Q: What does SCAN give for SnSi$_3$CGe$_3$ (space group Cm, #8) (uniaxial strain ∥ [100]: +2%)?
A: The theoretical E$_g$ is 0.21 eV.

Task: estimate the PBE result for SiSSe (space group P3m1).
Answer: theoretical E$_g$ 0.60 eV

Q: What does PBEsol give for GeSi$_2$O$_6$ (space group C222, #21) (-1.2% (001) biaxial strain)?
A: The theoretical E$_g$ is 4.59 eV.

Task: estimate the PBE0@PBE result for lithium bismuthate (space group R$\bar{3}$c, #167).
Answer: theoretical E$_g$ 2.18 eV
Measurements on LiBiO3 (Pccn) find an optical gap of 1.8 eV (diffuse reflectance).

Q: What does GLLB-SC give for InGaN2 (space group P3m1) (+2% biaxial strain in the (10-10) plane)?
A: The theoretical E$_g$ is 0.75 eV.
As measured, In0.5Ga0.5N (alloy, wurtzite, P63mc) has a band gap of 1.75 eV (film, 295 K, optical absorption).

Task: estimate the PBE result for a sheet of In4Se3S.
Answer: theoretical E$_g$ 1.45 eV

Task: estimate the AM05 result for ZrTiO4 (space group P-4m2).
Answer: theoretical E$_g$ 2.40 eV
Experiment gives ZrTiO4 (alloy, Pbcn) a band gap of 3.65 eV (diffuse reflectance at room temperature).

Task: estimate the mBJ result for ZrHf$_3$O$_8$ (space group Cm, #8) (using the ZrTi$_3$O$_8$ cell parameters).
Answer: theoretical E$_g$ 6.05 eV

Q: What does GW (G₀W₀@PBE) give for AlInN2 (space group P-4m2)?
A: The theoretical E$_g$ is 1.87 eV.
In the lab, Al0.5In0.5N (alloy, wurtzite, P63mc) shows an optical gap of 2.56 eV (film, sputtered on sapphire, degenerate n-type 10^20-10^21 cm-3, Burstein-Moss shifted).

Q: What does SCAN give for SnMoSe$_2$Te$_2$ (space group P$\bar{6}$m2, #187)?
A: The theoretical E$_g$ is 0.00 eV.

Task: estimate the HSE06@PBE result for Ba$_3$Zr$_2$SnO$_9$ (space group P4/mmm, #123) (under 3 GPa pressure).
Answer: theoretical E$_g$ 4.46 eV

Task: estimate the PBE result for Sc$_3$Zn$_2$InO$_8$ (space group Cm, #8).
Answer: theoretical E$_g$ 2.23 eV

Task: estimate the PBE result for Ga$_2$AsSb (space group Pmc2$_1$, #26) (uniaxial strain ∥ [100]: -1%).
Answer: theoretical E$_g$ 0.00 eV
Experiment gives unstrained GaAs0.5Sb0.5 (alloy, F-43m) a band gap of 0.81 eV.

Task: estimate the GW (G₀W₀@PBE) result for BeZnSeTe (space group Pmm2, #25).
Answer: theoretical E$_g$ 2.31 eV

Task: estimate the PBEsol result for titanium orthosilicate (space group P321, #150) (remark: doubtful).
Answer: theoretical E$_g$ 3.61 eV

Q: What does HSEsol give for HgCd$_3$S$_3$Te (space group Cm, #8) (using the HgZn$_3$S$_3$Te cell parameters) (remark: doubtful: a control may not isolate what it is meant to, or may not be quite as described)?
A: The theoretical E$_g$ is 0.92 eV.